DFT results

Stillinger-Weber (force field) gives rhombohedral ordered Cd₀.₇₅Zn₀.₂₅Te₀.₇₅Se₀.₂₅ [R3m] a transverse sound velocity vt of the polycrystalline aggregate of 1.952 km/s and a θD from the mean sound velocity of 206.9 K.

PBEsol+U predicts that a 2D slab of orthorhombic CrOCl [Pmmn] (2 layers) has an E_vac − E_CBM of 5.2 eV.

PBEsol gives wurtzite CdS [P63mc] a volume of 25 Å^3/atom. Experiment gives it a volume of 25.12 Å³/atom (diffraction).

AM05 predicts that an iron dopant on a nickel site (6-fold site) in trigonal ZnNiLa [P31m] (1 in 9) (remark: doubtful: it includes the strain energy of another functional's geometry) has an energy of substitution of 1.2 eV.

PBE+D3(BJ) gives a neutral B-on-P antisite in AlBNP [P-6m2] (48-atom cell) a mean radial displacement of the defect's first coordination shell (positive outward) of -0.131 Å and a largest atomic shift in the host crystal of 0.131 Å.

PBEsol predicts that a neutral iron-site vacancy in tetragonal Fe₂B (24-atom cell, B-rich) has a defect formation energy of 1.7 eV.

LDA predicts that a neutral indium-on-gallium antisite defect in rhombohedral MgGaInO₄ [R3m] (28-atom cell, from the pure elements) has a defect formation energy of 1.4 eV.

PET-MAD-S 1.6+D3(BJ) (machine-learned potential) predicts that Janus SnSSe [P3m1] has a maximum zone-centre phonon frequency ω_max of the modelled cell of 322.8 cm⁻¹.

HSE06 predicts that a 2D slab of 1T-SnS₂ (2 layers) has a theoretical energy band gap of 2.3 eV. Measurements on SnS2 (P-3m1) find a band gap of 2.27 eV (monolayer).

HSE06@PBE gives the (0001) face of quartz (SiO₂) [P3₁21] (7.3 Å film) an E_vac − E_VBM of 9.9 eV. In experiments on SiO2 (amorphous), the ionisation energy is 9.4 eV.

PBE predicts that a neutral Ir vacancy (site 2 of 2) in IrO2 [Cmmm] (under +1% of biaxial strain in the (110) plane, 24-atom cell) has a density of states within about 0.4 eV of the Fermi energy of 0.598 states/eV per atom.

PBEsol predicts that trigonal ordered Si₀.₅Ge₀.₅(11-20) [P-3m1] (5.9 Å film, hydrogen-capped) has a theoretical Eg (direct) of 2.153 eV.